When Ti₂TaBa₃O₉ (P4/mmm, #123) ((001) in-plane biaxial strain of -1%) is calculated with MACE-MPA-0 (machine-learned potential), the total energy per atom referenced to zero strain is 2.606 meV per atom and the average of the two in-plane principal stresses (tension taken as positive) is -3.114 GPa.
When CeOSe (F-43m, #216) is calculated with AM05, the calculated band gap is 1.02 eV.
When bulk Janus 3R-MoSSe is calculated with HSE06@PBE, the calculated minimum direct energy gap is 2.166 eV.
When MgO (Fm-3m) is calculated with PBEsol+D3(BJ), the average volume per atom is 9.3 A^3/atom. In the lab, it shows a volume of 9.34 Å³/atom (296 K, diffraction).
We ran GGA-PBEsol on Sc3GaN4 (P4/mmm) and found that its formation energy per atom is -1.55 eV/atom.
When NbTaLi₂O₆ (R-3, #148) is calculated with DFT-LDA, the average electron effective mass is 0.60 m₀.
When ordered AlP₀.₇₅As₀.₂₅ (Pm, #6) ((100) in-plane biaxial strain of -1.5%) is calculated with GGA-PBEsol, the average volume per atom is 20.6 A^3/atom.
When a sheet of WMoTe4 is calculated with GGA-PBEsol, the average in-plane Young's modulus of the sheet is 91.48 N/m.
We ran PBE+U on CuNiSi2O6 (C2/c) and found that its total magnetic moment per atom is 0.30 μB/atom.
When Ge2Ga2Se5 (P-3m1) is calculated with DFT-LDA, the formation energy per atom is -0.34 eV/atom.
When Al₂Ga₂Sb₃As (Amm2, #38) is calculated with GGA-PBE (remark: doubtful: the gap is so narrow that the bands may be inverted), the mh* (harmonic average over directions) is 0.062 m₀.
When CuCoTa (Imma, #74) is calculated with GGA-PBEsol, the average volume per atom is 12.7 A^3/atom.
When CdTiN2 (R-3m) (+1.6% biaxial strain in the (0001) plane) is calculated with GGA-PBEsol, the cell parameter a is 3.149 Å, the cell length c is 15.90 Å, the mass density is 6.869 g/cm3, the ⟨dNN⟩ is 2.182 Å, the minimum first-shell coordination distance d_min of N is 2.105 Å and the longest N–neighbour distance in the first coordination sphere is 2.105 Å.
We ran GGA-PBEsol on Al₂ScLaO₆ (R32, #155) (at a pressure of 7.5 GPa) and found that its mh* (harmonic average over directions) is 0.987 m₀.
When an atomically thin sheet of ZrSeTe (+1.6% in-plane uniaxial strain perpendicular to the shortest lattice vector) is calculated with PBEsol+SOC, the E_vac − EF is 4.94 eV.
When AlTaHfC (P-3m1, #164) (ordered P-3m1 structure with 17% unlike-atom pairs) is calculated with TPSS, the density of states within about 0.4 eV of the Fermi energy is 0.309 states/eV per atom.
We ran PBE0 on GaAgSeS (I2₁2₁2₁, #24) (lattice fixed to that of AgInSeS) and found that its calculated band gap is 1.96 eV. Experiment gives GaAgSeS (alloy, I-42d) a band gap of 2.33 eV (nanostructure, UV-vis absorption edge extrapolation).
We ran GGA-PBE on LuPb2AsS6 (P4/mmm) and found that its formation energy per atom is -0.39 eV/atom.
We ran GGA-PBE on a sheet of SnSb2Te4 (+0.75% biaxial strain in its plane) and found that its mh* (harmonic average over directions) is 0.419 m₀.
We ran PBE+U on Ni₃Gd₂Ge₅ (Ibam, #72) and found that its cell parameter a is 9.786 Å, its unit cell dimension b is 11.68 Å and its cell length c is 5.921 Å.
When InGaAl2Sb4 (Cm) is calculated with r²SCAN, the mh* (harmonic average over directions) is 0.133 m₀.
We ran GGA-PBEsol on CuAl5 (P-3m1) (-4.5% uniaxial strain along [0001], other dimensions held) and found that its frequency of the lowest Γ-point optical mode (negative values denote imaginary frequencies) is 33.59 cm-1.
When Mg5ZnS6 (C2/m) (+2% uniaxial strain along [100], other dimensions held) is calculated with GGA-PBEsol, the average electron effective mass is 0.38 m₀.
We ran GGA-PBE on BiSr₂ScO₆ (Imm2, #44) and found that its mass density is 6.056 g/cm3, its ⟨dNN⟩ is 2.229 Å, its cell parameter a is 5.881 Å, its unit cell dimension b is 8.319 Å, its cell length c is 5.886 Å and its average distance from the Sr site to its 3 nearest neighbors is 2.883 Å.